Ge2 Pt3 (Pnma, No. 62) was studied in r2SCAN, where its shear modulus equals 56 GPa and its Young's modulus E equals 152 GPa.
Within r2SCAN, a dilute Ge impurity in Fe15 Ge1 Ti16 (Fm-3m, No. 225) is found to have an impurity solution enthalpy of -0.26 eV, a ΔV per solute atom of 5.7 Å^3 and a binding energy E_bind between a dopant atom and a vacancy of 0.41 eV.
Within the study of doping limits (r2SCAN, against HSE06's band edges), Mg1 O4 Sn1 Zn1 (P4_122, No. 91) is found to have a p-type doping limit above the VBM of 1.62 eV and an upper limit of the Fermi level under n-type doping, measured down from the CBM of -0.27 eV.
Au5 Ba1 (P6/mmm, No. 191) (compare: mixture) was studied in PBEsol, where its GGA-PBEsol bandgap Eg equals 0.00 eV. Experiment gives it a band gap of 0 eV (a metal, no gap).
As16 In15 Mo1 (Fmm2, No. 42) was studied in r2SCAN+rVV10 (remark: the magnetic order is undecided), where its largest local moment equals 1.69 μB, its magnetic polarization J equals 0.04 T, its spin polarization ratio at the Fermi energy (absolute value) equals 84 % and its energy advantage of parallel spin alignment over the best alternative arrangement equals 2 meV per magnetic atom.
Within PBEsol, LaCo2As2 (I4/mmm) is found to have a net magnetization of 0.33 μ_B/atom. As measured, it has a net moment of 0.176 μB/atom (with 1.98 Co atoms per formula unit, at 10 K, from the magnetisation in a field, on a polycrystal).
Within HSE06, Cu1 Na1 O2 (C2/m, No. 12) is found to have a computed E_gap of 2.52 eV.
Within r2SCAN, BaPb3-type YAl3(0001) surface is found to have a work function of 3.95 eV.
Within r2SCAN, F1 La4 N3 (Cmmm, No. 65) is found to have a bulk modulus B of 117 GPa.
Ti2VO5 (C2/c) was studied in r2SCAN+U+rVV10, where its formation energy from the elements equals -3.05 eV atom⁻¹.
Within r2SCAN, O6 Si1 Sn2 (C2/c, No. 15) is found to have a formation energy from the elements of -1.99 eV atom⁻¹.
Ag1 Ca3 Cu1(120) surface (Pmc2_1, No. 26) was studied in r2SCAN+rVV10, where its γ_surf equals 0.76 J m-2.
Within r2SCAN, the (112) surface of ScCu3 (I4/mmm) is found to have a γ_surf of 1.45 J m-2.
Within r2SCAN, Co3 Sn7(111) surface (Im-3m, No. 229) (NM calculation) is found to have a work function of 4.24 eV.
Within r2SCAN+U, O8 Ra1 V4 (C2/m, No. 12) (remark: the magnetic order is undecided) is found to have a net magnetization of 0.46 μ_B/atom.
Mn2 Rh1 Ti3(10-11) surface (P-3m1, No. 164) was studied in r2SCAN, where its γ_surf equals 2.22 J m-2.